Within hybrid DFT (HSE06), orthorhombic Ir6Zn3ZrAl2 [No. 71] (under biaxial strain of +1.5% in the (100) plane) is found to have a theoretical Eg of 0.00 eV.

tetragonal Ba2YO3F [No. 129] was studied in HSEsol, where its theoretical Eg equals 4.87 eV.

Within B3PW91, Al6NP5 [Pmm2] is found to have a theoretical Eg of 1.59 eV.

Within HISS, rhombohedral In2Al5As4Bi3 [No. 160] (+0.8% strain applied along the [1-100] axis) is found to have a theoretical Eg of 0.00 eV.

Within HISS, orthorhombic Y6Zn3AlGa2 [No. 71] is found to have a theoretical Eg of 0.00 eV.

Within hybrid DFT (HSE06), Cu3Au2Sn [C2/m] is found to have a theoretical Eg of 0.00 eV.

orthorhombic CaYGaSi [No. 38] was studied in vdW-DF, where its theoretical Eg equals 0.00 eV.

Within LDA (VWN), tetragonal Hg4SeSPo2 [No. 82] is found to have a theoretical Eg of 0.00 eV.

wolframite-type scandium niobate (in the unit cell of InNbO4) was studied in hybrid DFT (HSE06), where its theoretical Eg equals 5.02 eV. Experiment gives unstrained ScNbO4 (monoclinic wolframite-type, P2/c) a band gap of 4.8 eV (powder, UV-vis diffuse reflectance).

Within HISS, rhombohedral MgHg6Te7 [No. 160] (+1.6% strain applied along the [0001] axis) is found to have a theoretical Eg of 0.45 eV.

Within CAM-B3LYP, ilmenite-type magnesium metastannate is found to have a theoretical Eg of 7.57 eV. In experiments on MgSnO3 (phase not stated), the optical gap is 3.38 eV (film, direct allowed, spray-deposited from 1:1 Mg:Sn solution, annealed at 500 C, Tauc plot).

Within LAK, monoclinic MgZn3STe3 [No. 6] is found to have a theoretical Eg of 1.25 eV.